Within DFT-LDA, B8 baria (remark: without LO-TO splitting) is found to have a highest zone-center phonon of 440 cm⁻¹. When BaO (Fm-3m) is measured, the highest zone-centre phonon is 146 cm⁻¹ (infrared TO mode).
Within r2SCAN meta-GGA, MgLi5 in P-62m (remark: without LO-TO splitting) is found to have a highest zone-center phonon of 325 cm⁻¹.
copper aluminium disulphide in Pm (at 0.5 GPa) was studied in MACE-MPA-0+D3(BJ) (machine-learned potential) (remark: without LO-TO splitting), where its highest zone-center phonon equals 420 cm⁻¹. Experimentally, CuAlS2 (I-42d) at ambient pressure has a highest zone-centre phonon of 446 cm⁻¹ (single crystal, 300 K, Raman scattering).
CsK2Au3Br6 in C2/m was studied in r2SCAN meta-GGA (remark: without LO-TO splitting), where its highest zone-center phonon equals 247 cm⁻¹.
Within HSE06 hybrid DFT, TaNb3Mo4 in Pmmm (-0.8% uniaxial strain along [010]) (remark: without LO-TO splitting) is found to have a highest zone-center phonon of 260 cm⁻¹.
Within HSE06 hybrid DFT, SrPt3Al2 in P6/mmm (remark: without LO-TO splitting) is found to have a highest zone-center phonon of 376 cm⁻¹.
Within CHGNet 0.3.0 (machine-learned potential), C40 vanadium disilicide (+2.4% uniaxial strain along [11-20], other dimensions held) (remark: without LO-TO splitting) is found to have a highest zone-center phonon of 326 cm⁻¹.
Within PET-OMat-S (machine-learned potential), Sc3Ni2Ga in P4/mmm (remark: without LO-TO splitting) is found to have a highest zone-center phonon of 258 cm⁻¹.
Within vdW-DF-cx, Ir4N in Pm-3m (remark: without LO-TO splitting) is found to have a highest zone-center phonon of 245 cm⁻¹.
Within GGA-PBEsol, MgAs2O6 in P-31m (remark: without LO-TO splitting) is found to have a highest zone-center phonon of 724 cm⁻¹.
Within r2SCAN meta-GGA, indium orthoniobate in Pnc2 (-2.4% biaxial strain in the (001) plane) (remark: without LO-TO splitting) is found to have a highest zone-center phonon of 856 cm⁻¹. Experimentally, unstrained InNbO4 (P2/c) has a highest zone-centre phonon of 817 cm⁻¹ (powder, Raman spectroscopy).
Within GGA-PBEsol, chalcopyrite copper indium selenide in I-42d (at 4 GPa) (remark: without LO-TO splitting) is found to have a highest zone-center phonon of 235 cm⁻¹. In the lab, CuInSe2 (I-42d) at ambient pressure shows a highest zone-centre phonon of 212 cm⁻¹ (unpolarised far-infrared reflectivity).
BeZnB in F-43m was studied in vdW-DF2 (remark: without LO-TO splitting), where its highest zone-center phonon equals 414 cm⁻¹.
Within r2SCAN meta-GGA, AgAlTe2 in I-42d (at 2 GPa) (remark: without LO-TO splitting) is found to have a highest zone-center phonon of 328 cm⁻¹.
Within N12, L10 AuCu in P4/mmm (remark: without LO-TO splitting) is found to have a highest zone-center phonon of 199 cm⁻¹.
Co5Pd in P-3m1 (at 15 GPa) was studied in HSE06 hybrid DFT (remark: doubtful: the run may have ended in a false, metastable or unconverged electronic or spin state; without LO-TO splitting), where its highest zone-center phonon equals 327 cm⁻¹.